Simulation summary

ordered Ba0.5Sr0.5HfO3 (P4/mmm), -1.6% biaxial strain in the (110) plane
functional: PET-OMAD-S (machine-learned potential)
strain energy E_s: 7.566 meV atom⁻¹
average in-plane normal stress (+ tensile, − compressive): -5.539 GPa

ordered In0.75Ga0.25Se0.625S0.375 (Pm)
functional: PBE+D3(BJ)
electron band mass: 0.11 m₀

hexagonal perovskite Ba3Cr2WO9
functional: PBE+U
largest on-site spin moment: 2.880 μB

zirconium titanium niobium silicide (ZrTi2NbSi8) (Amm2)
functional: DFT-PBE
atomic volume: 15.2 Å³ per atom

AuCu3Sn4 intermetallic (C2/m)
functional: DFT-PBEsol
electronic density of states near the Fermi level (within about 0.2 eV): 0.317 states/eV per atom

Mg6Ni3Cu2Zn2 intermetallic (I-43m)
functional: DFT-PBE
atomic volume: 15.3 Å³ per atom

EuZn2CSe (P3m1), -2% biaxial strain in the (0001) plane
functional: DFT-PBE
magnetization M: 1.40 μB/atom

ordered Sn0.2Si0.8C (R3m)
functional: PET-OMAD-S (machine-learned potential)
c44: 118.4 GPa

WNbCSi (R3m)
functional: PET-OMAD-S (machine-learned potential)
heat of formation: -0.24 eV/atom

cubic cadmium fluoride, +2.4% biaxial strain in the (111) plane
functional: GW (G₀W₀@LDA)
calculated direct band gap: 6.202 eV
measured: unstrained CdF2 (Fm-3m): smallest direct gap = 8.7 eV

CuCrO2 (C2/m), +2.4% uniaxial strain along [001]
functional: DFT-PBEsol
lattice constant a: 4.900 Å
b-axis length: 2.937 Å
c-axis lattice parameter: 6.098 Å
volumetric mass density: 5.832 g/cm3
mean nearest-neighbour distance: 1.887 Å
d_min(O–first shell): 1.859 Å

TiPtSe2Te2 (P-3m1)
functional: hybrid DFT (HSE06)
largest on-site spin moment: 0.194 μB

Nb8C5N (Cmmm), -1.5% biaxial strain in the (010) plane, other dimensions held
functional: DFT (LDA)
mean nearest-neighbour distance: 2.124 Å
d_min(N–first shell): 2.093 Å
distance from N to its farthest first-shell neighbor: 2.149 Å

ordered Sn0.5Ge0.5Te (P4/mmm)
functional: PET-MAD-S 1.6 (machine-learned potential)
atomic volume: 29.7 Å³ per atom

ordered Sn0.25Ge0.25Si0.5O2 (C2)
functional: DFT-PBEsol
transverse sound velocity v_t of the polycrystalline aggregate: 2.522 km s⁻¹
Θ_D (elastic): 327.1 K

B2 ScCu
functional: DFT-PBEsol
electronic density of states near the Fermi level (within about 0.2 eV): 0.668 states/eV per atom
average v_F: 4.957 10⁵ m/s
Voigt–Reuss–Hill shear modulus: 44.12 GPa
modulus of elasticity (Hill average): 115.5 GPa
c11: 143.9 GPa
c12: 78.70 GPa

zinc rhodium oxide (Fd-3m), -2% biaxial strain in the (001) plane
functional: DFT-PBE
atomic volume: 11.2 Å³ per atom
measured: unstrained ZnRh2O4 (Fd-3m): volume = 11.12 Å³/atom (diffraction)

RuCoAl2 intermetallic (I4_1/amd)
functional: rSCAN
remark: doubtful: it includes the strain energy of another functional's geometry
heat of formation: -0.64 eV/atom

InGa2PAs2 (P3m1)
functional: DFT-PBEsol
remark: doubtful: the gap is so narrow that the bands may be crossed or inverted
calculated direct band gap: 0.023 eV

hafnium vanadium carbide (HfV4C3) (P6_3/mmc)
functional: PET-MAD-S 1.6 (machine-learned potential)
lowest zone-centre optic mode frequency (negative when imaginary): 10.20 cm^-1

lithium bismuthide (P6_3/mmc), +2.4% uniaxial strain along [11-20], other dimensions held
functional: PET-OMat-S (machine-learned potential)
lowest zone-centre optic mode frequency (negative when imaginary): 36.12 cm^-1

diamond-cubic germanium
functional: DFT-PBE
remark: doubtful
electronic density of states near the Fermi level (within about 0.2 eV): 0.016 states/eV per atom

ordered Ga0.5Al0.5P (Pmc2_1), -1.2% uniaxial strain along [001]
functional: DFT-PBEsol
m_h* (harmonic average over directions): 0.375 m₀
strain energy E_s: 1.511 meV atom⁻¹
stress along the uniaxial loading direction (positive for tension): -1.986 GPa

ordered In0.5Ga0.5Se (P3m1), +3% uniaxial strain along [11-20]
functional: rev-vdW-DF2
average lateral strain: -0.824 %